Simulation summary

PW91 run on gamma-TiH [P42/mmc], (001) biaxial strain, ε∥ = +3%, ε⊥ = 0 finished: density of states within about 0.2 eV of the Fermi level = 0.629 states/eV per atom, mean Fermi velocity = 2.361 10⁵ m/s, energy relative to the unstrained cell = 15.60 meV/atom, mean in-plane stress, positive in tension = 7.374 GPa
GW (G₀W₀@PBE) run on AlBN2 [Pm] finished: calculated band gap = 2.94 eV
PET-MAD-S 1.6+D3(BJ) (machine-learned potential) run on Na5Cl4Br [R-3m], under biaxial strain of -1.2% in the (0001) plane finished: energy relative to the unstrained cell = 1.021 meV/atom, mean in-plane stress, positive in tension = -0.620 GPa
rigid-ion Morse (force field) run on CaZrO3 [Cm], under biaxial strain of -1.6% in the (010) plane (remark: doubtful: it relaxed to a cell whose proportions differ from the given one's by over 8%) finished: volume = 13.1 Å³/atom [observed: unstrained CaZrO3 (Pm-3m): volume = 12.99 Å³/atom (diffraction)]
r2SCAN meta-GGA run on CaCrMnO4 [Pmn21] finished: magnetic moment = 0.00 μB/atom
DFT-LDA run on In4PO4I [C2/m] (remark: doubtful: the average over energy may be far from the value at the Fermi level itself, and can even change the other way) finished: density of states within about 0.2 eV of the Fermi level = 0.352 states/eV per atom
DFT (PBEsol) run on ThCN [C2/m], under biaxial strain of -2% in the (100) plane (remark: without LO-TO splitting) finished: highest zone-center phonon = 1839 cm-1
DFT (PBEsol) run on Co4Ag [C2] finished: calculated band gap = 0.00 eV
DFT (PBE) run on FeCoNi [P3m1], under biaxial strain of +1.5% in the (0001) plane finished: magnetic moment = 1.61 μB/atom [observed: unstrained Fe0.3333Co0.3333Ni0.3333 (alloy, Fm-3m): saturation moment per atom = 1.7 μB (5 K, SQUID magnetometry)]
PBE+rVV10L run on Cu2PbO2 [C2/c], -2.25% biaxial strain in the (001) plane (remark: doubtful) finished: hole mass (harmonic mean over directions) = 1.504 m_e
DFT (PBEsol) run on GeSb2Se2Te2, isolated sheet, uniaxially strained by +1.5% along a shortest lattice vector finished: energy relative to the unstrained cell = 1.084 meV/atom, uniaxial stress, positive in tension = 1.261 N/m
DFT (PBE) run on Li2TaSbO6 [R-3] finished: elastic Debye temperature = 597.1 K